## (221)-oriented Ho$_{2}$MgGe$_{2}$ surface (space group P4/mbm)
r2SCAN meta-GGA results
E$_{vac}$ − E$_{F}$: 3.69 eV

## (101)-oriented ZrTiIr surface (space group Pnma)
r2SCAN meta-GGA results
E$_{vac}$ − E$_{F}$: 3.86 eV

## (100)-oriented Zr$_{4}$NbGa$_{3}$ surface (space group I4/mcm)
r2SCAN meta-GGA results
E$_{vac}$ − E$_{F}$: 3.80 eV

## (22$\bar{1}$)-oriented Ag$_{2}$Au$_{2}$In surface (space group C2/c)
r2SCAN meta-GGA results
E$_{vac}$ − E$_{F}$: 4.52 eV

## (20$\bar{1}$)-oriented Y$_{2}$Hf$_{2}$N$_{3}$ surface (space group C2/m)
r2SCAN+rVV10 results
E$_{vac}$ − E$_{F}$: 3.14 eV

## (112)-oriented Cu$_{2}$Te$_{3}$ surface (space group C2/m)
optB86b-vdW results
E$_{vac}$ − E$_{F}$: 5.00 eV

## RbPdCd3 (space group R-3m), (10-14) surface
r2SCAN+rVV10 results
E$_{vac}$ − E$_{F}$: 3.11 eV

## NiAs-type PtSb (space group P63/mmc), (21-30) surface
r2SCAN meta-GGA results
E$_{vac}$ − E$_{F}$: 4.71 eV

## MgNiIn4 (space group I4/mcm), (114) surface, no spin
r2SCAN meta-GGA results
E$_{vac}$ − E$_{F}$: 4.08 eV

## Ti2Ga3 (space group P4/m), (210) surface
r2SCAN meta-GGA results
E$_{vac}$ − E$_{F}$: 4.30 eV

## (201)-oriented Zr$_{3}$BeP$_{2}$ surface (space group Pnma)
r2SCAN+rVV10 results
E$_{vac}$ − E$_{F}$: 3.78 eV

## (011)-oriented indium antimony telluride surface (space group Immm)
RPBE results
E$_{vac}$ − E$_{F}$: 4.18 eV

## Nb2Ir6B (space group Fm-3m), (311) surface
r2SCAN meta-GGA results
E$_{vac}$ − E$_{F}$: 4.74 eV

## Y3N2 (space group R-3m), (01-18) surface
r2SCAN+rVV10 results
E$_{vac}$ − E$_{F}$: 2.41 eV

## (010)-oriented Cu$_{8}$Au$_{2}$Si surface (space group C2/m)
r2SCAN meta-GGA results
E$_{vac}$ − E$_{F}$: 4.69 eV

## (031)-oriented NbGe surface (space group Immm)
r2SCAN meta-GGA results
E$_{vac}$ − E$_{F}$: 4.49 eV

## (31$\bar{1}$)-oriented Hf$_{2}$Cr$_{2}$C$_{3}$ surface (space group C2/m)
r2SCAN meta-GGA results
E$_{vac}$ − E$_{F}$: 3.87 eV

## (102)-oriented Sc$_{2}$Pt surface (space group Pnma)
r2SCAN meta-GGA results
E$_{vac}$ − E$_{F}$: 3.02 eV

## (001)-oriented MgRhSi surface (space group Pnma)
r2SCAN meta-GGA results
E$_{vac}$ − E$_{F}$: 3.76 eV

## (210)-oriented ScNiZn surface (space group Pnma), NSP calculation
r2SCAN meta-GGA results
E$_{vac}$ − E$_{F}$: 3.95 eV

## (10$\bar{1}$2)-oriented Mn5Si3-type Y$_{5}$Si$_{3}$ surface
r2SCAN+rVV10 results
E$_{vac}$ − E$_{F}$: 3.47 eV
expt.: Y5Si3 (P63/mcm): work function = 3.5 eV

## (211)-oriented face-centered cubic elemental ruthenium surface
r2SCAN meta-GGA results
E$_{vac}$ − E$_{F}$: 4.55 eV
expt.: Ru (hcp, P63/mmc): work function = 4.71 eV (298 K)

## ScOsB2 (space group Pnma), (100) surface
r2SCAN meta-GGA results
E$_{vac}$ − E$_{F}$: 3.18 eV

## (100)-oriented ScHf$_{4}$TaGe$_{4}$ surface (space group P4/m)
DFT (PBEsol) results
E$_{vac}$ − E$_{F}$: 3.55 eV

## (041)-oriented LaSnH surface (space group Cmcm)
r2SCAN meta-GGA results
E$_{vac}$ − E$_{F}$: 3.48 eV

## (10$\bar{1}$0)-oriented Ta$_{2}$GaC MAX phase surface
r2SCAN meta-GGA results
E$_{vac}$ − E$_{F}$: 3.96 eV

## (10$\bar{1}$)-oriented Ca$_{2}$Fe$_{7}$O$_{11}$ surface (space group C2/m)
r2SCAN+rVV10 results
E$_{vac}$ − E$_{F}$: 4.10 eV

## (210)-oriented CaPdPb surface (space group Pnma)
r2SCAN+rVV10 results
E$_{vac}$ − E$_{F}$: 3.54 eV

## (01$\bar{1}$8)-oriented LuBiO$_{2}$ surface (space group R$\bar{3}$m)
r2SCAN meta-GGA results
E$_{vac}$ − E$_{F}$: 3.30 eV

## (100)-oriented Sc$_{2}$Te surface (space group Pnma)
r2SCAN+rVV10 results
E$_{vac}$ − E$_{F}$: 3.80 eV

## (001)-oriented FeCo$_{3}$Ge surface (space group Cmcm)
r2SCAN meta-GGA results
E$_{vac}$ − E$_{F}$: 4.69 eV

## Cu7Ge (space group P21/m), (001) surface
r2SCAN meta-GGA results
E$_{vac}$ − E$_{F}$: 4.72 eV